When GeMgN$_4$Si$_2$ (I$\bar{4}$) (pressure: 8 GPa) is calculated with DFT (LDA) (remark: doubtful: the gap is so narrow that the bands may be crossed or inverted), the calculated band gap E$_g$ is 0.0 eV. We ran DFT (PBE) on In$_2$PSb (P3m1) (remark: without LO-TO splitting) and found that its highest Γ-point phonon frequency is 278 cm-1. We ran DFT (PBE) on rock-salt vanadium(III) nitride (Fm$\bar{3}$m) and found that its electronic DOS in a window of about ±0.2 eV centered on the Fermi energy is 0.803 states/eV per atom and its mean Fermi velocity ⟨v$_F$⟩ is 4.487 10⁵ m/s. We ran r2SCAN+rVV10 on GePbSe$_3$ (P3m1) (biaxially strained by -3% in the (0001) plane) (remark: doubtful: it relaxed to a cell whose proportions differ from the given one's by over 8%) and found that its electronic DOS in a window of about ±0.2 eV centered on the Fermi energy is 0.274 states/eV per atom, its strain energy per atom is 11.60 meV per atom and its mean in-plane normal stress in the tension-positive convention is -2.507 GPa. When O$_5$SnZn$_4$ (R3m) is calculated with MACE-MPA-0 (machine-learned potential), the volume per atom is 13 A^3/atom. When HfO$_8$Si$_2$Sn (P2) is calculated with DFT (r2SCAN), the volume per atom is 11 A^3/atom. We ran DFT (PBE) on rock-salt CsBr (Fm-3m) (-4.5% biaxial strain in the (001) plane, other dimensions held) and found that its nearest-neighbor distance averaged over all atoms is 3.527 Å, its minimum first-shell distance around Cs is 3.527 Å and its longest Cs–X distance (X = first-shell neighbor) is 3.693 Å. We ran rev-vdW-DF2 on YCd4PO4 (P4/mmm) (+0.8% biaxial strain in the (001) plane) (remark: doubtful: the k-mesh, or the interpolation on it, may be too coarse) and found that its density of states at the Fermi level is 0.011 states/eV per atom. We ran HSE06@PBE on Al$_3$In$_5$N$_8$ (C2/m) (ordering with C2/m symmetry, 50% of pairs unlike) (remark: doubtful: the cells may differ in a second way, such as a distortion that only some of them made, so their differences needn't come from the stated change) and found that its calculated band gap E$_g$ is 2.2 eV. We ran PBE+D3(BJ) on a free-standing 2D crystal of SnO (tin(II) oxide) and found that its valence band maximum below the vacuum level is 5.4 eV. We ran DFT (PBE) on AsNb$_2$P (Imm2) (uniaxial strain ε = -1% along [001]) and found that its electronic DOS in a window of about ±0.4 eV centered on the Fermi energy is 0.280 states/eV per atom, its strain energy per atom is 1.012 meV per atom and its longitudinal stress in uniaxial tension (+) or compression (−) is -1.806 GPa. When S (elemental sulfur) (P3$_2$21) is calculated with PBE0, the calculated E$_g$^dir is 4.133 eV. We ran DFT (PBE) on F$_6$K$_2$NaW (Fm$\bar{3}$m) and found that its electronic DOS in a window of about ±0.2 eV centered on the Fermi energy is 1.641 states/eV per atom. We ran mBJ on NNa$_2$NbO$_6$ (R32) and found that its calculated E$_g$^dir is 4.495 eV. When a free-standing 2D crystal of NbSnTe$_4$ is calculated with DFT (r2SCAN), the E$_{vac}$ − E$_F$ is 5.2 eV. We ran DFT (PBE) on Ge$_7$Pb (Amm2) and found that its incompressibility is 52 GPa. We ran DFT (PBEsol) on CsMgF3 (Pm-3m) and found that its G$_{VRH}$ is 41.45 GPa, its E$_{VRH}$ is 104.2 GPa, its elastic stiffness c11 is 111.7 GPa, its elastic stiffness c12 is 51.44 GPa and its elastic stiffness c44 is 51.32 GPa. When GeO2 (Pccn) (+4.5% biaxial strain in the (001) plane, other dimensions held) is calculated with DFT (r2SCAN), the nearest-neighbor distance averaged over all atoms is 1.757 Å, the minimum first-shell distance around Ge is 1.748 Å and the longest Ge–X distance (X = first-shell neighbor) is 1.768 Å. When N$_6$Nb$_5$Zr (R32) (pressure: 3 GPa) is calculated with DFT (PBE), the electronic DOS in a window of about ±0.4 eV centered on the Fermi energy is 0.290 states/eV per atom. Experimentally, unstrained SiO2 (P41212) has a volume of 14.11 Å³/atom (10 K, diffraction). We ran Tersoff (force field) on α-cristobalite silicon(IV) oxide (P4$_1$2$_1$2) (biaxially strained by +2% in the (110) plane) and found that its volume per atom is 16 A^3/atom. Experimentally, unstrained FeI2 (P-3m1) has an ordered moment of 3.7 μB (for Fe). When 1T-iron diiodide (uniaxial strain ε = +2% along [11$\bar{2}$0]) is calculated with LDA (VWN), the electronic DOS in a window of about ±0.4 eV centered on the Fermi energy is 1.200 states/eV per atom and the largest on-site spin moment is 3.394 μB. We ran DFT (PBEsol) on GeSi (Pmma) (uniaxial strain ε = +2.4% along [001]) and found that its strain energy per atom is 4.131 meV per atom and its longitudinal stress in uniaxial tension (+) or compression (−) is 2.615 GPa. We ran PBE+U on Mn$_2$NaO$_4$ (Pnma) and found that its magnetization M is 1.0 Bohr magnetons per atom. When Si$_4$TiW (Amm2) (biaxially strained by -2.4% in the (001) plane) is calculated with TPSS, the volume per atom is 13 A^3/atom. In experiments on Cr (Im-3m), the bulk modulus is 160 GPa (bcc). We ran DFT (r2SCAN) on Cr (Im-3m) (remark: doubtful) and found that its incompressibility is 279 GPa. When InN$_2$Sc (P3m1) (+2% strain along [1$\bar{1}$00], no Poisson relaxation) is calculated with DFT (PBEsol), the static dielectric constant κ is 14. We ran HSE06@PBE on SSeTeZn$_3$ (Cm) (uniaxial strain ε = -1.6% along [010]) and found that its calculated band gap E$_g$ is 1.8 eV. When Cd$_2$STe (P$\bar{4}$m2) (biaxially strained by +1.5% in the (110) plane) is calculated with Stillinger-Weber (force field) (remark: without LO-TO splitting), the highest Γ-point phonon frequency is 357 cm-1. Experiment gives unstrained Lu2O3 (Ia-3) an electronic permittivity of 4. When A-type lutetium sesquioxide (P$\bar{3}$m1) (using the Y$_2$O$_3$ cell parameters) is calculated with DFT (PBEsol), the lowest zone-center optical phonon frequency (negative if imaginary) is 94.56 cm-1 and the mean high-frequency relative permittivity is 4.359. We ran revPBE on C$_2$WZr (P$\bar{6}$m2) (biaxially strained by +1% in the (0001) plane) and found that its volume per atom is 12 A^3/atom. We ran HSE06@PBE on Au$_3$K$_3$Sb$_2$ (R$\bar{3}$m) and found that its calculated band gap E$_g$ is 1.5 eV. When GeN$_4$OSeSi$_3$ (P1) (biaxially strained by -1.5% in the (100) plane) is calculated with DFT (PBEsol), the electron band mass is 0.64 mₑ.